Computed values

Crystal	Space group	Case	Method	Remark	Result	experiment
SnWO5	Cc	under 2 GPa	DFT (LDA)	-	calculated smallest valence-to-conduction band gap at the same k-point 1.619 eV	-
Ag2Nb3S6Te	Amm2	ε_biax = -1.5% in the (001) plane	PET-OMAD-S (machine-learned potential)	-	average volume per atom 18.7 Å3/atom	-
TiTaMo6	P4/mmm	-	EAM (force field)	-	incompressibility 233 GPa	-
VSnSe4	-	sheet	DFT-PBEsol	-	density of electronic states g(E) within roughly 0.2 eV on either side of the Fermi level 0.438 states/eV per atom	-
GaAl3As4	Pmm2	-	SevenNet-0 (machine-learned potential)	-	average volume per atom 23.6 Å3/atom	-
SrC2N2S2	C2/c	-	SevenNet-l3i5 (machine-learned potential)	-	average volume per atom 20.1 Å3/atom	volume = 19.12 Å³/atom (diffraction)
zirconium disulfide (ZrS2)	P63/mmc	-	LDA (VWN)	doubtful: it includes the strain energy of another functional's geometry	total-energy difference E − E_Fm-3m -30.91 meV per atom	-
1T-tin diselenide	-	under uniaxial strain of +2.25% in the [11-20] direction, other dimensions fixed	PBE+D3(BJ)	-	ΔE vs. the undeformed cell 3.861 meV per atom; uniaxial stress (tension positive) 2.119 GPa	-